Fe9Si (I41/a, no. 88), (110) surface by r²SCAN => surface energy 2.46 J/m2
Hg3Cd4Te6I2 (P3m1, no. 156), (10-10) surface by r2SCAN+rVV10 (remark: may be polar) => surface energy 0.32 J/m2
GeMo2O7 (P2/c, no. 13) by r2SCAN+rVV10 => volume 12.7 Å³/atom
V9Cr3Cu3Ga4SiC4 (R3, no. 146) by r²SCAN => largest atomic moment 1.45 μB, magnetisation 0.00 T, size of the spin polarisation at Fermi level 0.00 %, lead of parallel spins over the best other order -5.3 meV per magnetic atom
Mg2Sc2Se5 (P-1, no. 2) by r2SCAN+rVV10 => magnetic moment 0.00 μB/atom
Be2CON2 (Pmc21, no. 26) by r²SCAN => bulk modulus 217 GPa
FeAl2Ge (P21/m, no. 11) by r²SCAN => largest atomic moment 1.44 μB, magnetisation 0.00 T, size of the spin polarisation at Fermi level 0.00 %, lead of parallel spins over the best other order -25 meV per magnetic atom
CaAuBi (P63/mmc, no. 194) by r2SCAN+rVV10 => volume 26.7 Å³/atom [measured: CaAuBi (F-43m): volume 26.80 Å³/atom (diffraction)]
GeSi2O2 (P42/mnm, no. 136) by r²SCAN => density 2.97 g/cm³, energy above competing phases 286 meV/atom, cohesive energy 5.31 eV/atom
Mn2TiGe (Fm-3m) by r²SCAN => shear modulus 53 GPa, Young's modulus 134 GPa
Cd17Br32 (R-3, no. 148) by r2SCAN+rVV10 => formation energy -0.92 eV/atom
MnRu2Se5 (Cmc21, no. 36) by PET-OMat, harmonic, on a structure that the potential relaxed and DFT didn't => lowest optical phonon at Γ (negative if imaginary) by a learned potential 19 cm⁻¹, highest phonon at Γ without the LO shift by a learned potential 274 cm⁻¹, lowest phonon among the waves that double the cell (negative if imaginary) by a learned potential -43 cm⁻¹, most imaginary phonon (negative, or 0 if there is none) by a learned potential -43 cm⁻¹, top of the phonon spectrum by a learned potential 274 cm⁻¹
SrLaFe3O7 (Cmm2, no. 35) by r2SCAN+U => volume 14.7 Å³/atom
FrAcPo2 (Fm-3m, no. 225) by r2SCAN+rVV10 => bulk modulus 36 GPa
Cu2Au4O3 (P-4m2, no. 115) by r²SCAN => volume 13.7 Å³/atom
Co3Se4 (C2/m, no. 12) by r²SCAN => volume 16.9 Å³/atom [measured: volume 16.29 Å³/atom (diffraction)]